Calculated properties

Formula & Space group & Case & Functional & Remark & Result & lab value \\
\hline
Eu$_2$SrBN$_3$ & P4/mmm & - & r²SCAN & - & shear modulus 38 GPa; Young's modulus 98 GPa & - \\
CuLuSi & P$\bar{6}$m2 & - & r²SCAN & - & bulk modulus 103 GPa & - \\
potassium magnesium hydride (KMgH$_3$) & R$\bar{3}$ & - & HSE & - & calculated band gap 4.36 eV & - \\
τ-manganese aluminum & P4/mmm & - & GGA-PBE & - & density 5.15 g/cm³; energy above competing phases -1 meV/atom; cohesive energy 3.91 eV/atom; states at Fermi level 0.52 per eV per atom & MnAl (τ (L1_0), P4/mmm): density = 5.2 g/cm³ \\
silicon dioxide (SiO$_2$) & Ama2 & - & r²SCAN & - & net magnetic moment 0.00 μB per atom & - \\
Au$_2$PdCl$_4$ & C2/m & - & r2SCAN+rVV10 & - & density 6.55 g/cm³; cohesive energy 2.94 eV/atom & - \\
Li5CuO3 & P2/m & - & r2SCANh & - & volume 9.0 Å³ per atom & - \\
lutetium oxychloride (LuOCl) & R$\bar{3}$m & orbitals: Cl Lu O & r2SCAN+D4 & - & calculated excess of a free layer's least direct gap over its band gap 0.45 eV; depth of a free layer's highest filled level below the vacuum's 8.22 eV; step in the vacuum level across a free layer 0.00 eV; calculated excess of a free layer's band gap over the crystal's 0.11 eV; net moment of a free layer 0 μB per nm² & - \\
TlPt$_6$NaB$_2$ & P6/mmm & - & r²SCAN & - & formation energy -0.42 eV per atom & - \\
Ga$_2$Tc$_2$MoGe$_4$ & I4/mmm & nonmagnetic calculation & r²SCAN & - & volume 14.6 Å³ per atom & - \\
Ni$_3$CdO$_6$ & R3 & - & r2SCAN+U & - & largest atomic moment 1.60 μB; magnetisation 0.23 T; lead of parallel spins over the best other order 9 meV per magnetic atom & - \\
vacancy-ordered double perovskite cesium tin(IV) chloride & - & - & GGA-PBE & - & volume 34.5 Å³ per atom & volume = 30.97 Å³/atom (diffraction) \\
alpha-manganese tetrafluoride & - & - & r²SCAN & - & calculated least direct gap 2.40 eV & - \\
VFeO$_3$ & P6$_3$/mmc & - & r²SCAN & - & density 4.93 g/cm³; energy above competing phases 139 meV/atom; cohesive energy 5.62 eV/atom; states at Fermi level 0.50 per eV per atom & - \\
Ir$_2$UGe$_2$ & P4/nmm & - & GGA-PBE & - & largest atomic moment 1.96 μB; magnetisation 0.00 T; size of the spin polarisation at Fermi level 0.0 %; lead of parallel spins over the best other order -44 meV per magnetic atom & - \\
V$_2$MnO$_7$ & P2$_1$/c & element: Li & r2SCAN+U & - & calculated band gap once filled with Li 2.11 eV & - \\
cubic barium chloride & - & - & DD-r2SCANH with spin-orbit coupling & - & calculated band gap 8.62 eV & - \\
CsBaBr3 & C2/m & - & HSEsol & - & volume 41.1 Å³ per atom & - \\
FeNi & Pm-3m & - & GGA-PBE & - & formation energy 0.08 eV per atom & - \\
FeNaRb$_2$Cl$_6$ & Fm$\bar{3}$m & - & r2SCAN+rVV10 & - & largest atomic moment 4.00 μB; magnetisation 0.00 T; lead of parallel spins over the best other order -8 meV per magnetic atom & - \\
KF$_2$ & I4/mcm & - & PBE0 & - & calculated band gap 5.16 eV & - \\
KN2(NH2) & Cmme & - & r²SCAN & - & formation energy -0.26 eV per atom & - \\
SnCs$_4$F$_6$ & Cm & - & HSE & - & calculated band gap 4.32 eV & - \\
FeVB$_2$ & Pmc2$_1$ & - & r²SCAN & - & net magnetic moment 0.58 μB per atom & - \\
Na3AlH6 & P21/c & - & r²SCAN & - & density 1.52 g/cm³; energy above competing phases -13 meV/atom; cohesive energy 2.35 eV/atom & density = 1.45 g/cm³ \\
Li$_4$BrF$_3$ & P$\bar{6}$2c & - & r²SCAN & - & density 2.34 g/cm³; energy above competing phases 83 meV/atom & - \\
Mn2CrSbO6 & R3 & - & r²SCAN & - & density 5.61 g/cm³; energy above competing phases 42 meV/atom; cohesive energy 4.92 eV/atom & - \\
Al$_2$TaB$_6$ & P6/mmm & nonmagnetic calculation & GGA-PBE & - & density 6.27 g/cm³; cohesive energy 6.08 eV/atom; states at Fermi level 0.14 per eV per atom & - \\
Ca2CoO3 & Fddd & - & r2SCAN+U & the magnetic order is undecided & largest atomic moment 2.66 μB; magnetisation 0.47 T & - \\
PbVO3 & P4mm & - & r2SCAN+U+rVV10 & - & net magnetic moment 0.00 μB per atom & - \\
CsAsF6 & R-3m & - & HSE & - & calculated least direct gap 8.21 eV & - \\
FeMn$_5$Si$_2$ & P$\bar{4}$m2 & - & r²SCAN & - & formation energy -0.22 eV per atom & - \\